| crystal | space group | theory | volume [Å³ per atom] | measured |
|---|---|---|---|---|
| TeO2 | P21/c | r2SCAN+rVV10 | 18 | TeO2 (P41212): volume 14.66 Å³/atom (diffraction) |